First-principles data

* hexagonal Cd2SeS [P63mc]: WC calculated E_gap 0.60 eV
* InGaAlAs3 [Cm], on the lattice of InGaAlP3: PBE0@PBE calculated E_gap 2.44 eV
* orthorhombic NaLaHf2O6 [Amm2], at a pressure of 4 GPa: SCAN calculated E_gap 4.23 eV
* low kalsilite (KAlSiO4), biaxially strained by -2% in the (11-20) plane: HSE06@PBE calculated E_gap 6.34 eV
* orthorhombic Si2N2O [Cmc21], biaxially strained by -1.5% in the (010) plane: r2SCAN meta-GGA calculated E_gap 5.70 eV
* In2Ga3AlAs6 [Cm], +2% uniaxial strain along [100]: HSE06@PBE calculated E_gap 0.77 eV
* rhombohedral MgZnO2 [R-3m], biaxially strained by +2% in the (0001) plane: mBJ calculated E_gap 3.81 eV [measured: Mg0.5Zn0.5O (alloy): band gap 4.5 eV (film, metastable solid solution)]
* cubic InN [F-43m]: PBE0 calculated E_gap 1.04 eV [measured: band gap 0.61 eV (zincblende, direct)]
* trigonal InAlPAs [P3m1]: PBE+SOC calculated E_gap 0.68 eV
* orthorhombic V2SeS [Pmmn], biaxially strained by +0.8% in the (010) plane: DFT (PBE) calculated E_gap 0.00 eV
* tetragonal LiTaO3 [P4/mbm]: DFT (PBE) calculated E_gap 2.52 eV [measured: LiTaO3 (R3c): band gap 4.7 eV]
* cubic CaLaTi2O6 [Fm-3m]: optB88-vdW calculated E_gap 0.00 eV
* tetragonal Rb5PI2 [P4/mmm], at a pressure of 0.5 GPa: PBE+D3(BJ) calculated E_gap 0.63 eV
* wurtzite AlN [P63mc], +2.4% uniaxial strain along [11-20]: GW (G0W0 from LDA) calculated E_gap 5.65 eV [measured: unstrained AlN (2H wurtzite, P63mc): band gap 6.3 eV (direct)]
* Ba2LaNbO6 [C2/m], -1% biaxial strain in the (001) plane: DFT (PBEsol) calculated E_gap 3.14 eV
* cubic CaMg4La [F-43m]: PBE+U calculated E_gap 0.00 eV
* monoclinic Sc2Ge2O7 [C2/c]: DFT-LDA calculated E_gap 4.04 eV
* trigonal Mo2S2SeTe [P3m1], biaxially strained by +1% in the (0001) plane: rVV10 calculated E_gap 0.15 eV
* hexagonal MoSSe [P-6m2], biaxially strained by +0.8% in the (0001) plane: GLLB-SC calculated E_gap 0.75 eV [measured: MoSSe (Janus 1H monolayer, P3m1): optical gap 1.75 eV (monolayer, 77 K, photoluminescence)]
* Ba3SrNb2O9 [P-3m1], +1.5% biaxial strain in the (0001) plane: SCAN calculated E_gap 3.22 eV
* monoclinic Cu3In2AlO6 [C2/m], +4.5% [001] uniaxial strain: DFT (PBE) calculated E_gap 0.55 eV
* Rb4ZrPtBr12 [P-3m1]: HSE06 hybrid DFT calculated E_gap 2.48 eV
* monoclinic Ir2Co3Ni [C2/m], +2.4% [001] uniaxial strain: DFT (PBEsol) calculated E_gap 0.00 eV
* B2 ZrRu [Pm-3m]: RPBE calculated E_gap 0.00 eV